DFT results

| Crystal | Symmetry | System | Functional | Remark | Result | experimental value |
|---|---|---|---|---|---|---|
| CdZn3S3Te | Cm | +3% uniaxial strain along [100], other dimensions held | PET-OMAD-S (machine-learned potential) | without LO-TO splitting | highest Γ-point phonon frequency 289 1/cm | - |
| ZrRhCo4 | F-43m | - | OFR2 | - | net magnetic moment μ 1.09 μB per atom | - |
| CaCdH2O2F2 | Pm | - | DFT-LDA | doubtful | hole effective mass (harmonic mean over directions) 2.129 m_0 | - |
| K<sub>2</sub>NbO<sub>6</sub>Ti | Fm-3m | - | r²SCAN | - | enthalpy of formation -2.66 eV per atom | - |
| AuHf<sub>4</sub>Ir | P4/mmm | +1% [001] uniaxial strain | GGA-PBEsol | without LO-TO splitting | highest Γ-point phonon frequency 174 1/cm | - |
| CsLaTe<sub>2</sub> | P6<sub>3</sub>/mmc | - | GGA-PBEsol | - | hole effective mass (harmonic mean over directions) 0.630 m_0; polycrystalline shear modulus in the Voigt-Reuss-Hill approximation 14.07 GPa; Young's modulus E in the Hill approximation 35.88 GPa; single-crystal elastic constant C11 42.11 GPa; single-crystal elastic constant C12 18.24 GPa | - |
| Cd<sub>3</sub>Se<sub>7</sub>Zn<sub>4</sub> | R3m | - | HSE | - | enthalpy of formation -0.81 eV per atom | - |
| ordered Hf<sub>1.5</sub>Ti<sub>0.5</sub>Rh | P4mm | -2.25% (001) biaxial strain | r²SCAN | - | average volume per atom 17.5 Å^3/atom | - |
| K2NiF4-type Ba<sub>2</sub>O<sub>4</sub>Sn | - | - | MS1 | - | average volume per atom 16.6 Å^3/atom | volume = 16.17 Å³/atom (diffraction) |
| HfK<sub>2</sub>MgTe<sub>4</sub> | I-42m | - | vdW-DF2 | - | enthalpy of formation -1.03 eV per atom | - |
| AlB<sub>2</sub>N<sub>3</sub> | I-4m2 | - | PBEsol0 | - | calculated band gap E<sub>g</sub> 5.20 eV | - |
| C54 Ge<sub>2</sub>Ti | - | +1% biaxial (001) strain at constant perpendicular cell length | r2SCAN+SOC | - | mean density of states in a window of roughly ±0.2 eV centred on E<sub>F</sub> 0.336 states/eV per atom; strain energy per atom 2.441 meV atom⁻¹; mean in-plane normal stress in the tension-positive convention 2.456 GPa | - |
| LiTe<sub>2</sub>Y | P-3m1 | - | PBEsol on HSE06 bands with spin–orbit coupling | - | mean mobility of electrons over crystal directions at 300 K 45.02 cm²/Vs; 300 K electron mobility parallel to the basal plane 54.76 cm²/Vs; μ<sub>e</sub>,∥c (300 K) 25.53 cm²/Vs; 300 K hole mobility μ<sub>p</sub>, avg. over crystal directions 80.83 cm²/Vs; 300 K ab-plane hole mobility μ<sub>h</sub> 108.1 cm²/Vs; hole mobility along the c axis at 300 K 26.38 cm²/Vs | - |
| Mg<sub>2</sub>N<sub>3</sub>P | Cmc2<sub>1</sub> | - | PET-OMat-S (machine-learned potential) | - | average volume per atom 11.0 Å^3/atom | volume = 10.87 Å³/atom (diffraction) |
| C<sub>3</sub>S<sub>2</sub> | Cmce | under 0.5 GPa | HSE06+D3 | - | cell length a 6.347 angstrom; cell length b 5.202 angstrom; lattice constant c 13.09 angstrom; density 1.539 g/cm³; mean nearest-neighbour distance 1.380 angstrom; minimum first-shell coordination distance d<sub>min</sub> of S 1.542 angstrom | - |
| AlCoH<sub>2</sub>O<sub>4</sub> | Cm | - | r²SCAN | doubtful | hole effective mass (harmonic mean over directions) 4.271 m_0 | - |
| In<sub>4</sub>Li<sub>5</sub> | P-3m1 | - | LDA (VWN) | - | mean density of states in a window of roughly ±0.2 eV centred on E<sub>F</sub> 0.170 states/eV per atom | - |
| BiMoSb | I4/mmm | under 4 GPa | DFT-LDA | - | average volume per atom 23.1 Å^3/atom | - |
| AgCuHgI<sub>4</sub> | I-4 | - | r2SCAN+D3(BJ) | - | hole effective mass (harmonic mean over directions) 0.567 m_0; maximum zone-centre phonon frequency ω<sub>max</sub> of the modelled cell 147.3 1/cm; ΔH<sub>mix</sub> relative to Ag<sub>2</sub>HgI<sub>4</sub> (I-42m) and Cu<sub>2</sub>HgI<sub>4</sub> (I-42m) -1.973 meV atom⁻¹ | - |
| GaI<sub>4</sub>NaRb<sub>2</sub> | P2/m | under 4 GPa | HSE | - | calculated direct band gap 3.570 eV | - |
| Hf3NbN4 | Pmmm | - | HSE | - | enthalpy of formation -1.59 eV per atom | - |
| ordered GaP<sub>0.25</sub>As<sub>0.5</sub>Sb<sub>0.25</sub> | R3m | - | GFN1-xTB (tight binding) | - | lowest optical phonon frequency at Γ (imaginary shown as negative) 27.33 1/cm | - |
| ordered SrMg<sub>0.5</sub>Zn<sub>0.5</sub> | P4/mmm | shear strain of +1.12% between the [100] and [001] directions | r²SCAN | - | mean density of states in a window of roughly ±0.2 eV centred on E<sub>F</sub> 0.754 states/eV per atom; average v<sub>F</sub> 4.542 10⁵ m/s; strain energy per atom 0.301 meV atom⁻¹; shear component of the stress tensor 0.259 GPa | - |
| HfPt<sub>2</sub> | I4/mmm | - | r²SCAN | - | mean density of states in a window of roughly ±0.2 eV centred on E<sub>F</sub> 0.501 states/eV per atom; average v<sub>F</sub> 4.675 10⁵ m/s | - |